First-principles data

At the DFT-r2SCAN level, tetragonal Nb5VSn2 [P-4m2, tetragonal] shows a density of 8.628 g/cm³, a mean distance to the nearest neighbour of 2.680 Å, a lattice constant a of 5.245 Å, a lattice constant c of 5.267 Å and a mean distance from the V site to its 14 nearest neighbours of 3.047 Å.

According to DFT-r2SCAN, tetragonal Ca4ZnO5 [I4, tetragonal] (+3.6% shear, axes [001] and [110]) has a lowest optical phonon at the zone centre (negative if imaginary) of 100.9 cm⁻¹.

At the DFT-HSE06 level, cubic Sc2HgIn [Fm-3m, cubic] shows a density of states within about 0.2 eV of the Fermi level of 0.604 states/eV per atom and a mean Fermi velocity of 4.286 10⁵ m/s.

At the DFT-r2SCAN level, orthorhombic Ti2VAu [Ama2, orthorhombic] shows an electron-phonon coupling constant λ of 0.374 and an electrons' mean free path at 300 K of 3.410 nm.

According to DFT-r2SCAN, ZnHfN2 [I41/amd] has a hole mass (harmonic mean over directions) of 0.577 m_e.

At the Stillinger-Weber (force field) level, Cd2Hg4Se3S3 [P1] (remark: without LO-TO splitting) shows a top optical phonon of 356 cm⁻¹.

According to MACE-MPA-0 (machine-learned potential), Sr4SbAs [Cmcm] has a volume of 36 Å³ per atom.

At the DFT-r2SCAN level, tetragonal Ba3Lu2O7 [I4/mmm, tetragonal] shows a lattice constant a of 4.280 Å, a lattice constant c of 21.86 Å, a density of 7.246 g/cm³, a mean distance to the nearest neighbour of 2.292 Å, a shortest distance from Ba to its first shell of neighbours of 2.586 Å and a longest distance from Ba to its first shell of neighbours of 3.039 Å.

According to DFT-PBEsol, CsKIn2O2 [Cm] (+2.4% shear strain between [001] and [010]) has an energy relative to the unstrained cell of 0.769 meV/atom and a shear stress of 0.410 GPa.

At the DFT-HSE06 level, zinc-blende CdSe [F-43m] (-3% biaxial strain in the (110) plane, other dimensions held) shows a calculated band gap of 1.6 eV. Experimentally, unstrained CdSe (sphalerite, F-43m) has a band gap of 1.7 eV (300 K, direct).

At the DFT-HSE06 level, galena (lead sulphide) [Fm-3m, cubic] shows a calculated band gap of 0.9 eV. In experiments on it, the band gap is 0.39 eV (300 K).

According to SOGGA11, tetragonal ZnIn2SnP4 [I-42m, tetragonal] has an energy of formation of -0.2 eV per atom.

At the r2SCAN+rVV10 level, monoclinic PNO [Cc, monoclinic] shows a calculated smallest direct gap of 6.306 eV.

At the HSE12 level, monoclinic TiAl5 [Cm, monoclinic] shows a density of states within about 0.2 eV of the Fermi level of 0.324 states/eV per atom.

According to DFT-PBEsol, CdPb3TeSSe2 [Amm2] has an energy of formation of -0.4 eV per atom.

According to PBEsol+D3(BJ), hexagonal Ca3BPO3 [P6_3/mmc, hexagonal] has a lowest optical phonon at the zone centre (negative if imaginary) of 88.28 cm⁻¹.

At the DFT-HSE06 level, tetragonal dihafnium silicide (Hf2Si) [I4/mcm, tetragonal] ([110] axis strained uniaxially by -1%) shows a density of states within about 0.2 eV of the Fermi level of 0.339 states/eV per atom, an energy relative to the unstrained cell of 1.413 meV/atom and a uniaxial stress, positive in tension of -2.424 GPa.

At the PBEsol+DMFT level, monoclinic W2VS5Te [Cm, monoclinic] shows a calculated band gap of 0.0 eV.

At the DFT-HSE06 level, rhombohedral YCo2Zn [R3m, rhombohedral] (remark: doubtful) shows a volume of 18 Å³ per atom.

At the DFT (LDA) level, trigonal Sn3Sb2Se6 [P-31m, trigonal] shows a volume of 27 Å³ per atom.

According to DFT-r2SCAN, LaIn2BiTeS3 [Pm] has a mean distance from Te to its 6 nearest neighbours of 3.290 Å and a mean distance from S to its 6 nearest neighbours of 3.094 Å.

At the DFT (LDA) level, BaPdZn2 [R-3m] shows a density of states within about 0.2 eV of the Fermi level of 0.601 states/eV per atom and a mean Fermi velocity of 4.963 10⁵ m/s.

According to DFT-PBEsol, HgZn3Se2Te2 [Pm] has a bulk modulus of 53 GPa.

At the r2SCANh level, tetragonal magnesium boron nitride (Mg3BN3) [P4/mmm, tetragonal] (P = 12 GPa) shows a volume of 10 Å³ per atom. Experiment gives Mg3BN3 (P63/mmc) at ambient pressure a volume of 12.46 Å³/atom (diffraction).